With DFT-PBEsol, we obtain for Sr2ZrSnO6 (P4/m) a calculated energy band gap of 3.30 eV.
With HSEsol, we obtain for orthorhombic ordered Hf$_{0.75}$Ti$_{0.25}$O$_2$ (Amm2) a calculated energy band gap of 4.28 eV.
With rev-vdW-DF2, we obtain for rhombohedral ordered LiTa$_{0.5}$Nb$_{0.5}$O$_3$ (R3) (external pressure of 2.5 GPa) a calculated energy band gap of 4.11 eV.
Calculations on trigonal ordered Hg$_{0.25}$Mg$_{0.75}$S$_{0.75}$Se$_{0.25}$ (P3m1) with PBE0@PBE yield a calculated energy band gap of 2.91 eV.
With RPBE, we obtain for trigonal Ge$_2$Te$_5$V$_2$ (P$\bar{3}$m1) a calculated energy band gap of 0.00 eV.
Calculations on cubic ordered GaAs$_{0.25}$P$_{0.75}$ (P$\bar{4}$3m) with DFT-PBE yield a calculated energy band gap of 1.16 eV. In the lab, GaAs0.25P0.75 (alloy, F-43m) shows a band gap of 2.12 eV (300 K, indirect, single-crystal epitaxial film, optical measurement).
With DFT-HSE06, we obtain for CuGaSTe (R3m) (+2% uniaxial strain along [0001]) (remark: doubtful: the step to a band edge, which was taken from another method's bands, may not hold here) a calculated energy band gap of 0.94 eV.
With DFT-PBEsol, we obtain for orthorhombic AlO$_6$Pb$_2$Ta (Pmm2) a calculated energy band gap of 1.52 eV.
Calculations on trigonal Al$_3$AsGa$_3$P$_5$ (P3m1) (under biaxial strain of +1% in the (0001) plane, other dimensions fixed) with DFT-PBEsol yield a calculated energy band gap of 1.20 eV.
Calculations on tetragonal Hf$_3$O$_8$Sn (P$\bar{4}$m2) (lattice parameters set to Hf$_3$TiO$_8$ values) with DFT-PBE yield a calculated energy band gap of 2.66 eV.
Calculations on hexagonal LuRe$_6$Sn$_6$ (P6/mmm) ((0001) plane strained biaxially by -1.2%) with DFT-PBEsol yield a calculated energy band gap of 0.00 eV.
With DFT-r2SCAN, we obtain for HfZr2TiO8 (Cm) a calculated energy band gap of 3.32 eV.
Calculations on a 2D sheet of bismuth sulphide (+3.6% equibiaxial in-plane strain) with rSCAN yield a calculated energy band gap of 1.04 eV.
Calculations on cubic Ir$_2$Sr (Fd$\bar{3}$m) (-3.6% [111] uniaxial strain) with DFT-PBE yield a calculated energy band gap of 0.00 eV. In experiments on unstrained Ir2Sr (Laves, Fd-3m), the band gap is 0 eV (a metal, no gap).
Calculations on cubic ReO3 (Pm-3m) with DFT-PBE yield a calculated energy band gap of 0.00 eV. Experimentally, it has a band gap of 0 eV (a metal, no gap).
Calculations on orthorhombic tungsten diphosphide (Cmc2$_1$) (strained +1.2% in shear between [010] and [001]) with DFT-PBEsol yield a calculated energy band gap of 0.00 eV. When unstrained WP2 (Cmc21) is measured, the band gap is 0 eV (a metal, no gap).
With DFT-HSE06, we obtain for a 2D sheet of tin(II) oxide (-0.5% equibiaxial in-plane strain) a calculated energy band gap of 3.23 eV.
Calculations on Ta3Al5 (Pmmm) (+1.8% shear strain between [010] and [100]) with DFT-PBE yield a calculated energy band gap of 0.00 eV.
Calculations on rhombohedral ordered Mg$_{0.5}$Zn$_{0.5}$Te (R3m) with HSE06+D3(BJ)-ATM+SOC yield a calculated energy band gap of 2.05 eV.
Calculations on trigonal Ag$_2$GeH$_8$Zn (P3m1) with DFT-r2SCAN yield a calculated energy band gap of 0.00 eV.
With r2SCAN+rVV10, we obtain for rock-salt ZrC (Fm-3m) a calculated energy band gap of 0.00 eV.
With DFT-HSE06, we obtain for tetragonal ordered CaZr$_{0.5}$Ti$_{0.5}$O$_3$ (P4/mmm) a calculated energy band gap of 3.90 eV.
With mBJ, we obtain for rhombohedral bismuth scandium oxide (R3c) (under biaxial strain of -1.5% in the (0001) plane, other dimensions fixed) a calculated energy band gap of 3.98 eV.
With DFT-HSE06, we obtain for Ge2BiSbSe5 (R3m) (+1% biaxial strain in the (0001) plane) (remark: doubtful: the gap is so narrow that the bands may be crossed or inverted) a calculated energy band gap of 0.12 eV.